Computed values

Q: What does r²SCAN give for hexagonal VRbI3 [P63/mmc]?
A: The calculated least direct gap is 2.23 eV.

Q: What does PBEsol give for monoclinic Tm2O3 (remark: 4f levels left out)?
A: The calculated least direct gap is 4.33 eV.
When Tm2O3 (Ia-3) is measured, the band gap is 5.4 eV (optical edge).

Q: What does HSE06 give for stannite CuZn2InS4 [I-42m]?
A: The calculated least direct gap is 2.05 eV.

Task: estimate the r²SCAN+U result for triclinic VMn2O6 [P-1].
Answer: calculated least direct gap 1.46 eV

Q: What does PBE give for orthorhombic BiCaNa [Pnma]?
A: The calculated least direct gap is 0.30 eV.

Task: estimate the HSE06 result for monoclinic MgB2F8 [C2/m].
Answer: calculated least direct gap 10.94 eV

Q: What does PBE give for rhombohedral KClF2 [R-3m]?
A: The calculated least direct gap is 3.21 eV.

Q: What does r²SCAN+U give for orthorhombic CrKCl3 [Pnma]?
A: The calculated least direct gap is 0.75 eV.

Task: estimate the HSE06 result for tetragonal Na4Cs2Te3 [I4/mmm].
Answer: calculated least direct gap 2.85 eV

Q: What does r²SCAN give for monoclinic Cu2LaO4 [C2/c]?
A: The calculated least direct gap is 0.46 eV.

Task: estimate the HSE06 result for orthorhombic Mn2NaHO2 [Imm2].
Answer: calculated least direct gap 3.50 eV

Task: estimate the PBE result for monoclinic BiYSe3 [P2/m].
Answer: calculated least direct gap 1.52 eV

Q: What does HSE06 give for orthorhombic CoMnB4 [Pmn21]?
A: The calculated least direct gap is 1.68 eV.

Q: What does HSE06 give for monoclinic TcLaSrN4 [P21]?
A: The calculated least direct gap is 3.01 eV.

Task: estimate the r²SCAN result for trigonal Ca3OC2N4 [P-3m1].
Answer: calculated least direct gap 4.38 eV

Task: estimate the HSEsol result for orthorhombic Al2BeSb2Te [Imm2].
Answer: calculated least direct gap 1.86 eV, density 4.54 g/cm³ and energy above competing phases 47 meV/atom